r2SCAN+D3(BJ) run on ordered TiS0.5Se1.5 in Pm, monoclinic, +3% uniaxial strain along [100] finished: cell volume per atom = 22 Å³ per atom
GGA-PBEsol run on ordered KBr0.2I0.8 in I4/mmm, tetragonal finished: theoretical smallest direct gap = 3.835 eV
GGA-PBEsol run on InGa4P3Sb2 in R3m, +3% biaxial strain in the (0001) plane finished: strain energy = 17.92 meV atom⁻¹, mean in-plane stress σ∥ (positive = tensile) = 3.721 GPa
r²SCAN run on ZrNbVN3 in P6322 finished: cell volume per atom = 11 Å³ per atom
LDA run on cesium rubidium sulfide (CsRbS) in P63/mmc, hexagonal finished: E_f = -1.1 eV/atom
HSE06+D3 run on alpha-nitrogen (N) finished: theoretical density = 1.091 g/cc, mean nearest-neighbor separation = 1.102 angstrom [experiment: density 1.02 g/cm³ (α, cubic, X-ray)]
GGA-PBEsol run on Ta-Rh-Al compound TaRh2Al in I4/mmm, tetragonal finished: room-temperature resistivity = 35 μΩ·cm
LDA run on Ra2ZnSO6 in Fm-3m finished: cell volume per atom = 12 Å³ per atom
vdW-DF-cx run on Cu3Au-type SnNi3, +3% biaxial strain in the (001) plane finished: cell volume per atom = 13 Å³ per atom [experiment: unstrained SnNi3 (Pm-3m): volume 13.03 Å³/atom (diffraction)]
r²SCAN run on ordered Sr0.5Ca0.5TiN2 in P4mm, tetragonal (remark: doubtful) finished: average electron effective mass = 0.31 m₀
GGA-PBEsol run on potassium copper sulfide (KCuS) in P-6m2, hexagonal finished: E_f = -0.7 eV/atom
GGA-PBEsol run on Sc3Sb2Te in P-3m1 finished: bulk modulus B = 70 GPa